Calculated properties

compound, symmetry, case, functional, remark, result, measured
PtSSe, Cm, Cm order, PBE+D3(BJ), -, volume 18.7 Å³ per atom, -
CdCO₃, Pnma, -, DFT (PBE), doubtful, hole mass (harmonic mean over directions) 2.215 m_e, -
Mg₃ZnO₄, Cmmm, "(001) biaxial strain, ε = -1.2%", DFT (PBEsol), without LO-TO splitting, highest zone-center phonon frequency 570 cm⁻¹, -
Co₅Ge₂Si₃, P4/mmm, 2 GPa, DFT (PBEsol), -, net magnetic moment 0.26 μB per atom, -
Nb5Si3, P63/mcm, -, DFT (LDA), "doubtful: the average over energy may be far from the value at the Fermi level itself, and can even change the other way", density of states within about 0.4 eV of the Fermi level 0.692 states/eV per atom, -
MoNb₄C₂N₃, R3̄m, 5 GPa, DFT (PBE), -, lattice constant a 3.105 Å; lattice constant c 38.23 Å; density 8.331 g/cm³; mean distance to the nearest neighbour 2.192 Å; mean distance from the Mo site to its 6 nearest neighbours 2.185 Å, -
Cu2BiSbTe4, P21/m, -, PBE+D3(BJ), -, mean distance from the Te site to its first shell of neighbours 2.620 Å, -
GaAlBN3, P3m1, at 4.5 GPa, DFT (PBE), -, lattice constant a 2.970 Å; lattice constant c 14.59 Å; density 4.455 g/cm³; mean distance to the nearest neighbour 1.732 Å; shortest distance from B to its first shell of neighbours 1.510 Å; longest distance from B to its first shell of neighbours 1.511 Å, -
SnIn, C2/m, same cell size and shape as AgIn, DFT (PBEsol), -, lowest optical phonon at the zone centre (negative if imaginary) 79.11 cm⁻¹, -
GeHf₂N₄, P2₁/m, -, DFT (LDA), -, volume 14.2 Å³ per atom, -
CaMg2Bi2, P-3m1, -, DFT (r2SCAN), -, lowest optical phonon at the zone centre (negative if imaginary) 58.65 cm⁻¹, -
InAs, Pmmn, same cell size and shape as InSb, DFT (PBEsol), -, calculated band gap 0.00 eV, "unstrained InAs (zinc blende, F-43m): band gap 0.36 eV"
Co4Al3Fe, P4/mmm, +2% biaxial strain in the (100) plane, rev-vdW-DF2, -, density of states within about 0.2 eV of the Fermi level 0.365 states/eV per atom; spin polarisation near the Fermi level 42.51 %; largest spin moment on one atom 2.785 μB, -
cubic PbTiO₃, -, 8 GPa, DFT (LDA), -, hole mass (harmonic mean over directions) 0.404 m_e, -
Co4GeSi, C2/m, on the lattice of Pt4GeSi, DFT (PBEsol), -, density of states within about 0.2 eV of the Fermi level 1.813 states/eV per atom; spin polarisation near the Fermi level -70.75 %; largest spin moment on one atom 1.016 μB, -
skutterudite EuOs₄Sb₁₂, -, -, DFT (PBE), -, lattice constant a 9.433 Å; density 9.393 g/cm³; mean distance to the nearest neighbour 2.707 Å; shortest distance from Sb to its first shell of neighbours 2.655 Å; longest distance from Sb to its first shell of neighbours 3.017 Å, "a = 9.325 Å (single crystal, 296 K, single-crystal X-ray diffraction)"
rock-salt HgO, -, -, PBE+D3(BJ), doubtful, density of states within about 0.2 eV of the Fermi level 0.258 states/eV per atom, -
SnCdSe2, -, "sheet, +0.75% uniaxial strain along a shortest lattice vector", DFT (r2SCAN), doubtful, electron affinity 4.02 eV, -
Si₂CGe, R3m, -, DFT (PBEsol), -, density of states within about 0.2 eV of the Fermi level 0.136 states/eV per atom, -
YSc₂N₃, Immm, 2 GPa, DFT (PBE), -, longest distance from Y to its first shell of neighbours 2.380 Å; change in volume -1.077 %, -
Cu₆Ir₃Pt, P6̄m2, 6 GPa, DFT (LDA), -, density of states within about 0.2 eV of the Fermi level 0.863 states/eV per atom, -
TiMoN₂, P3̄m1, -, DFT (PBEsol), without LO-TO splitting, highest zone-center phonon frequency 622 cm⁻¹, -
CuPt-ordered Ga₂SbAs, -, -, PBE+D2, doubtful: it includes the strain energy of another functional's geometry, formation energy -0.16 eV per atom, -
CrNbVN3, P-62m, -, PET-OMat-S (machine-learned potential), -, volume 10.1 Å³ per atom, -
zinc-blende ZrC, F-43m, -, PET-MAD-S 1.6 (machine-learned potential), -, shear modulus (Hill average) 49.65 GPa; Young's modulus (Hill average) 134.3 GPa; elastic constant C11 194.4 GPa; elastic constant C12 130.2 GPa; elastic constant C44 66.56 GPa, "ZrC (Fm-3m): Young's modulus 402 GPa (before irradiation); ZrC (face-centred cubic, Fm-3m): shear modulus 173 GPa"
B₆P₅N, Cm, "[100], [010] shear strain component = +3%", HSE06@PBE, -, calculated smallest direct gap 2.674 eV, -
Be₃ZnO₃Se, Pm, -, SevenNet-0 (machine-learned potential), -, volume 11.5 Å³ per atom, -
L12 Cu₃Ag, Pm3̄m, "(001) biaxial strain, ε = -1%", AM05, -, calculated band gap 0.00 eV, -
LaFeSi, P4/nmm, -, DFT (PBE), -, density of states within about 0.2 eV of the Fermi level 0.922 states/eV per atom, -
InB₃N₄, Imm2, -, rSCAN, -, calculated band gap 0.26 eV, -
LaBa₂NbO₆, P4/mmm, -, DFT (PBE), -, lattice constant a 4.392 Å; lattice constant c 8.794 Å; density 5.896 g/cm³; mean distance to the nearest neighbour 2.288 Å, -
RhCo, P3m1, -, MACE-MPA-0 (machine-learned potential), -, formation energy 0.07 eV per atom, -